First-principles data

We ran optB86b-vdW on a sheet of GeSe and found that its lowest zone-centre optic mode frequency (negative when imaginary) is 70.97 cm^-1.

When B2NAs (P3m1) (fixed B2NP cell) is calculated with DFT (PBEsol) (remark: doubtful), the density of states within about 0.2 eV of the Fermi energy is 0.077 states/eV per atom.

When Cd3Zn3S5Se (Pmm2) is calculated with DFT (PBEsol), the formation enthalpy is -0.51 eV per atom.

We ran PBE+D3(BJ) on ordered W0.75Mo0.25Se2 (Imm2) ((010) in-plane biaxial strain of +1.6%, no out-of-plane cell relaxation) and found that its E(ε) − E(0) is 6.950 meV atom⁻¹ and its half-trace of the in-plane stress tensor (compression negative) is 3.509 GPa.

When Ru7Pt3 (Amm2) (under uniaxial strain of +2.4% in the [001] direction, other dimensions fixed) is calculated with DFT (LDA), the density of states within about 0.2 eV of the Fermi energy is 1.051 states/eV per atom.

We ran WC on L10 PtNi (P4/mmm) and found that its density of states within about 0.4 eV of the Fermi energy is 1.709 states/eV per atom.

When Co2GaO3F (Pnma) is calculated with PBE+U, the formation enthalpy is -1.77 eV per atom.

When a nanosheet of chromium ditelluride (-1.6% uniaxial strain along the shortest lattice vector) is calculated with DFT (r2SCAN), the density of states within about 0.2 eV of the Fermi energy is 0.390 states/eV per atom, the near-E_F spin polarization is 49.48 % and the maximum local spin moment is 2.983 μB.

We ran DFT (PBEsol) on Ga3NAsSb (P3m1) and found that its density of states within about 0.4 eV of the Fermi energy is 0.136 states/eV per atom.

We ran CHGNet 0.3.0 (machine-learned potential) on hexagonal LaCl3 (P63/m) (-1.6% biaxial strain in the (0001) plane) and found that its cell volume per atom is 27.1 Å^3/atom.

We ran GFN1-xTB (tight binding) on Al2GaP2As (Cm) and found that its cell volume per atom is 21.9 Å^3/atom.

We ran DFT (PBE) on CaLaAl2O6 (Fm-3m) and found that its cell volume per atom is 10.8 Å^3/atom.

When TiMoN2 (P63/mmc) (biaxial ε_∥ = -1%, (0001) plane) is calculated with PET-OMat-S (machine-learned potential), the E(ε) − E(0) is 3.755 meV atom⁻¹ and the half-trace of the in-plane stress tensor (compression negative) is -6.308 GPa.

We ran rigid-ion Morse (force field) on BST50 (Cm) (biaxial ε_∥ = +4.5%, (001) plane) (remark: doubtful) and found that its cell volume per atom is 13.0 Å^3/atom.

When TiVGe4 (F222) (biaxial ε_∥ = -0.8%, (001) plane) is calculated with DFT (LDA) (remark: doubtful), the E(ε) − E(0) is 1.289 meV atom⁻¹.

When Cd3SSe2 (I4/mmm) is calculated with DFT (PBE), the cell volume per atom is 23.1 Å^3/atom.

We ran DFT (r2SCAN) on In6AlAs7 (Cm) (uniaxially strained by -0.8% along [100]) and found that its calculated direct gap E_g,dir is 0.406 eV.

When HfSnO4 (Cmmm) (biaxial ε_∥ = +3%, (001) plane) is calculated with DFT (LDA) (remark: without LO-TO splitting), the highest-frequency Γ mode without LO–TO splitting is 723 cm^-1.

We ran DFT (PBE) on Sn3As4 (P-43m) and found that its C44 is 25.59 GPa, its Poisson's ratio (Voigt–Reuss–Hill average) is 0.258, its longitudinal acoustic velocity (polycrystalline average) is 3.399 km/s, its transverse elastic wave velocity in the polycrystal is 1.940 km/s and its Θ_D (elastic) is 209.3 K.

We ran GLLB-SC on PbCdF4 (P4/mmm) (uniaxially strained by -1.5% along [110]) (remark: doubtful) and found that its reciprocal of the direction-averaged inverse hole effective mass is 1.778 m_e.

When Sr2CrReO6 (Fm-3m) (-1% biaxial strain in the (001) plane) is calculated with DFT (PBE) (remark: doubtful), the magnetic moment is 0.10 μ_B/atom. Experimentally, Sr2CrReO6 (Fm-3m) has a saturation moment per atom of 0.129 μB (film, magnetometry).

When TaTi3Si2Ge2 (Pmmm) (biaxial ε_∥ = -1.5%, (100) plane) is calculated with DFT (PBE), the distance from Ta to its farthest first-shell neighbor is 2.919 Å and the ε_⊥ (normal to the (100) plane) is 1.451 %.

When EuZrSe3 (Pnma) is calculated with PBE+U, the formation enthalpy is -1.89 eV per atom.

We ran PET-MAD-S 1.6 (machine-learned potential) on CdMg4S3Se2 (R3m) and found that its cell volume per atom is 24.7 Å^3/atom.

We ran HSE06@PBE on Li2O (Fm-3m) (-1.6% biaxial strain in the (111) plane) and found that its calculated band-gap energy is 6.69 eV. As measured, unstrained Li2O (Fm-3m) has a band gap of 8.0 eV (single crystal).

We ran CHGNet 0.3.0 (machine-learned potential) on CaHf4O8 (R-3m) (remark: doubtful: it relaxed to a cell whose proportions differ from the given one's by over 8%; without LO-TO splitting) and found that its highest-frequency Γ mode without LO–TO splitting is 425 cm^-1.

We ran DFT (LDA) on MnCoGe (P63/mmc) (-1% biaxial strain in the (0001) plane) and found that its calculated band-gap energy is 0.00 eV.

We ran DFT (PBE) on ordered Cd0.25Zn0.75O (Cm) (uniaxially strained by +2% along [100]) and found that its lattice parameter a is 12.63 Å, its b lattice parameter is 3.344 Å, its unit-cell parameter c is 5.862 Å, its mass density is 5.706 g/cm3, its mean nearest-neighbour (NN) spacing is 2.030 Å and its shortest Zn–X distance (X in the first shell) is 1.984 Å.

When In3GaO6 (R3) (+1.12% shear strain between [0001] and [11-20]) is calculated with DFT (PBE), the mean nearest-neighbour (NN) spacing is 2.076 Å, the shortest O–X distance (X in the first shell) is 1.992 Å and the distance from O to its farthest first-shell neighbor is 2.326 Å.

We ran rev-vdW-DF2 on MoCo2Si6 (P-3m1) (at 5 GPa) and found that its density of states within about 0.2 eV of the Fermi energy is 0.359 states/eV per atom.

We ran DFT (PBE) on InGa3Al2N6 (Cm) (+2.25% shear strain between [100] and [010]) and found that its mean nearest-neighbour (NN) spacing is 1.939 Å, its shortest N–X distance (X in the first shell) is 1.869 Å and its distance from N to its farthest first-shell neighbor is 2.176 Å.

When ZnCdSeTe (P3m1) (-1% biaxial strain in the (11-20) plane) is calculated with PET-OMAD-S (machine-learned potential), the cell volume per atom is 27.8 Å^3/atom.